| Formula | Symmetry | experimental value | Functional | Result |
|---|---|---|---|---|
| cubic FeV<sub>2</sub>O<sub>4</sub> | - | a = 8.49 Å (H1_1 (spinel type), diffraction) | r²SCANh | lattice parameter a 8.379 Å |
| NaCl-type YS | - | a = 5.489 Å (powder X-ray diffraction) | PBE+D3 | lattice parameter a 5.467 Å |
| higher manganese silicide Mn<sub>15</sub>Si<sub>26</sub> | - | a = 5.531 Å (298 K) | PBEsol | lattice parameter a 5.442 Å; unit cell dimension c 64.475 Å |
| orthorhombic CsPbBr<sub>3</sub> | - | a = 8.255, b = 11.759, c = 8.207 Å (diffraction, on the paper's own axes) | r²SCAN0 | lattice parameter a 8.439 Å; b 11.780 Å; unit cell dimension c 8.113 Å |
| cubic GaMo<sub>4</sub>S<sub>8</sub> | - | a = 9.73 Å (single crystal, X-ray diffraction) | RPBE | lattice parameter a 9.913 Å |
| NaLiHSiB<sub>3</sub>O<sub>8</sub> | P2<sub>1</sub>/c | - | LDA | lattice parameter a 6.640 Å; b 13.655 Å; unit cell dimension c 7.555 Å; β angle 124.28 ° |
| B2 RuGa | Pm-3m | a = 3.01 Å (CsCl type) | r²SCAN+D4 | lattice parameter a 2.990 Å |
| L12 LuPt<sub>3</sub> | Pm-3m | a = 4.027 Å (X-ray powder diffraction) | r²SCAN | lattice parameter a 4.068 Å |
| Cs3Nb2AsSe11 | Cc | - | LDA | lattice parameter a 14.822 Å; b 13.483 Å; unit cell dimension c 9.899 Å; β angle 98.10 ° |
| zinc-blende BAs | - | a = 4.778 Å (cubic) | r²SCANh | lattice parameter a 4.774 Å |
| chalcopyrite LiInTe<sub>2</sub> | - | a = 6.419, c = 12.486 Å (tetragonal) | r²SCAN0 | lattice parameter a 6.472 Å; unit cell dimension c 12.564 Å |
| face-centered cubic Au | - | a = 4.079 Å (298 K) | revPBE | lattice parameter a 4.187 Å |
| Nowotny–Juza LiZnP | - | a = 5.779 Å (MgAgAs type) | r²SCAN | lattice parameter a 5.705 Å |
| LaV2Al20 | Fd-3m | a = 14.622 Å (CeCr2Al20-type cubic, powder, 300 K, X-ray diffraction) | HSEsol | lattice parameter a 14.437 Å |
| Cr<sub>2</sub>GeC MAX phase | P6<sub>3</sub>/mmc | a = 2.954, c = 12.107 Å (295 K, powder XRD) | MS2 | lattice parameter a 2.969 Å; unit cell dimension c 11.962 Å |
| Sc<sub>5</sub>Si<sub>3</sub> | P6<sub>3</sub>/mcm | a = 7.861, c = 5.812 Å (Mn5Si3 type) | optB88-vdW | lattice parameter a 7.875 Å; unit cell dimension c 5.816 Å |